Formula & Space group & experimental value & Functional & Result \\
\hline
potassium lithium manganese oxide KLiMn$_2$O$_5$ & P1, no. 1 & - & PBEsol & calculated E$_g$ (direct) 1.44 eV \\
lithium metaborate & P2$_1$/c, no. 14 & optical gap = 7.56 eV (vacuum-UV transmission cutoff) & r2SCAN & calculated E$_g$ (direct) 6.54 eV \\
TlIF4 & I4/mcm & - & HSE06 & calculated E$_g$ (direct) 4.46 eV \\
copper zinc titanium selenide Cu$_2$ZnTiSe$_4$ & I-42m, no. 121 & - & HSE06 & calculated E$_g$ (direct) 1.59 eV \\
rubidium lead thorium fluoride RbPbThF$_7$ & P2$_1$/m, no. 11 & - & HSE06 & calculated E$_g$ (direct) 6.67 eV \\
Ba$_3$ZnON$_2$ & P4/mmm, no. 123 & - & r2SCAN & calculated E$_g$ (direct) 0.67 eV \\
Be$_3$H$_4$Cl$_2$ & C2, no. 5 & - & HSE06 & calculated E$_g$ (direct) 7.05 eV; density 1.42 g cm⁻³; E$_{hull}$ (compound itself excluded from the hull) 43 meV per atom \\
KBS$_2$O$_8$ & C2, no. 5 & - & HSE06 & calculated E$_g$ (direct) 8.14 eV \\
lithium metaarsenate & P-31m, no. 162 & LiAsO3 (C2/c): density = 3.66 g/cm³ (single crystal, pycnometry) & r²SCANh & calculated E$_g$ (direct) 5.79 eV; density 4.40 g cm⁻³ \\
lithium rhodium titanium oxide LiRhTiO$_4$ & Pmc2$_1$, no. 26 & - & HSE06 & calculated E$_g$ (direct) 2.41 eV \\
K$_2$Os$_2$O$_3$F$_9$ & R3, no. 146 & - & r²SCAN+rVV10 & calculated E$_g$ (direct) 1.90 eV \\
Cs$_2$GeIF$_5$ & R32, no. 155 & - & r²SCANh & calculated E$_g$ (direct) 4.20 eV; density 3.76 g cm⁻³; E$_{hull}$ (compound itself excluded from the hull) 66 meV per atom \\
Y3CuSiS7 & P63 & density = 4.069 g/cm³ (hexagonal, X-ray density) & r²SCANh & calculated E$_g$ (direct) 2.91 eV; density 4.02 g cm⁻³; E$_{hull}$ (compound itself excluded from the hull) -29 meV per atom \\
AgBiOS & P4/nmm & - & r²SCAN+rVV10 & calculated E$_g$ (direct) 1.21 eV \\
Ag$_2$GeTe$_3$ & Cc, no. 9 & - & HSE06 & calculated E$_g$ (direct) 0.48 eV \\
EuB$_2$O$_3$F$_2$ & P31m, no. 157 & - & r²SCAN+rVV10 & calculated E$_g$ (direct) 2.65 eV \\